First-principles data

As measured, HgI2 (P42/nmc) has a volume of 39.67 Å³/atom (200 K, diffraction). Within r2SCAN+D4, HgI2 (R-3m, #166) is found to have a volume per atom of 50.8 Å^3/atom. Fe4CuLi3O12 (Immm, #71) was studied in r2SCAN meta-GGA, where its volume per atom equals 8.9 Å^3/atom. Measurements on GeAsSe (Pnna) find a volume of 24.94 Å³/atom (diffraction). GeAsSe (Pnna, #52) was studied in r2SCAN+rVV10, where its volume per atom equals 25.7 Å^3/atom. Experiment gives SrBr2 (P4/n) a volume of 32.22 Å³/atom (diffraction). β-SrBr2 (Fm-3m, #225) was studied in r2SCAN meta-GGA, where its volume per atom equals 33.8 Å^3/atom. K2NaFeF6 (Fm-3m) was studied in r2SCAN+U, where its volume per atom equals 14.3 Å^3/atom. Mg7Zr3As4Se6 (R-3m) was studied in DFT-LDA, where its volume per atom equals 19.6 Å^3/atom. IrMnK2O6 (R3, #146) was studied in r2SCAN meta-GGA, where its volume per atom equals 14.0 Å^3/atom. ZnAgSi3P5 (P1, #1) was studied in HSEsol, where its volume per atom equals 18.8 Å^3/atom. Within DFT (PBE), Bi2InTl2Cs3 (Cmcm, #63) is found to have a volume per atom of 51.8 Å^3/atom. Within r2SCAN meta-GGA, VMnF6 (R-3, #148) is found to have a volume per atom of 12.9 Å^3/atom. Ni4MgLi2O8 (C2/m, #12) was studied in r2SCAN meta-GGA, where its volume per atom equals 8.8 Å^3/atom. Within HSE06 hybrid DFT, SnPdF8 (Imm2, #44) is found to have a volume per atom of 13.5 Å^3/atom. FeMnAcBaO6 (F-43m, #216) was studied in r2SCAN meta-GGA, where its volume per atom equals 12.2 Å^3/atom. Within r2SCAN+rVV10, SnAc3S3 (R32, #155) is found to have a volume per atom of 30.9 Å^3/atom. Pt2IrB2 (P6_3/mmc, #194) was studied in DFT-LDA, where its volume per atom equals 11.6 Å^3/atom. ThCo2Al2 (I4/mmm) was studied in r2SCAN meta-GGA, where its volume per atom equals 17.2 Å^3/atom. Experimentally, Sn2P2S6 (P21/c) has a volume of 22.66 Å³/atom (diffraction). Within r2SCAN+rVV10, Sn2P2S6 (R-3, #148) is found to have a volume per atom of 24.1 Å^3/atom. Within r2SCAN meta-GGA, AgPd6Gd (Fm-3m, #225) is found to have a volume per atom of 16.4 Å^3/atom. Ba4Fe3O9 (Cm) was studied in r2SCAN meta-GGA, where its volume per atom equals 15.4 Å^3/atom. Os2USi2 (I4/mmm, #139) (treated as non-magnetic) was studied in r2SCAN meta-GGA, where its volume per atom equals 16.3 Å^3/atom. Within r2SCAN+rVV10, Fe2OF3 (C2/m, #12) is found to have a volume per atom of 11.3 Å^3/atom. Within DFT (PBE), PbPdSc2 (Fm-3m, #225) is found to have a volume per atom of 21.2 Å^3/atom. Within r2SCAN meta-GGA, BeFeMnB (Pmc2_1, #26) is found to have a volume per atom of 8.8 Å^3/atom. Within r2SCAN meta-GGA, BiPd8Gd (P4/m, #83) is found to have a volume per atom of 16.9 Å^3/atom.